CsCl-type SiRu / PBE (remark: without LO-TO splitting) / maximum zone-center phonon frequency (no LO-TO splitting) 222 1/cm
gallium arsenide / PBE (remark: without LO-TO splitting) / maximum zone-center phonon frequency (no LO-TO splitting) 250 1/cm; vs observed: highest zone-centre phonon 269.1 cm⁻¹ (polycrystal, 295 K, micro-Raman)
CaSnH4 (space group P-6m2) / PET-MAD-S 1.6 (machine-learned potential) (remark: doubtful: it relaxed to a cell whose proportions differ from the given one's by over 8%; without LO-TO splitting) / maximum zone-center phonon frequency (no LO-TO splitting) 1164 1/cm
MoSnS3Se (space group P3m1) / rVV10 (remark: without LO-TO splitting) / maximum zone-center phonon frequency (no LO-TO splitting) 354 1/cm
InGaPSb (space group Pmm2), -1.2% biaxial strain in the (100) plane / PBE (remark: without LO-TO splitting) / maximum zone-center phonon frequency (no LO-TO splitting) 295 1/cm
AgAuO (space group Cmme) / PBEsol (remark: without LO-TO splitting) / maximum zone-center phonon frequency (no LO-TO splitting) 593 1/cm
As2AlN3 (space group R3) / PET-OMat-S (machine-learned potential) (remark: without LO-TO splitting) / maximum zone-center phonon frequency (no LO-TO splitting) 649 1/cm
SiGe (space group Cm) / GFN1-xTB (tight binding) (remark: without LO-TO splitting) / maximum zone-center phonon frequency (no LO-TO splitting) 429 1/cm; vs observed: Si0.5Ge0.5 (diamond-type random alloy, Fd-3m): highest zone-centre phonon 490 cm⁻¹ (film, 300 K, Raman scattering)
Ti2Ta2Co5Ni (space group P4/mmm) / SevenNet-0 (machine-learned potential) (remark: without LO-TO splitting) / maximum zone-center phonon frequency (no LO-TO splitting) 218 1/cm
B1 zirconium nitride / PBEsol (remark: without LO-TO splitting) / maximum zone-center phonon frequency (no LO-TO splitting) 501 1/cm
CsKSnF6 (space group P3m1) / PBEsol (remark: without LO-TO splitting) / maximum zone-center phonon frequency (no LO-TO splitting) 543 1/cm
B2NP (space group P-6m2) / rev-vdW-DF2 (remark: without LO-TO splitting) / maximum zone-center phonon frequency (no LO-TO splitting) 1324 1/cm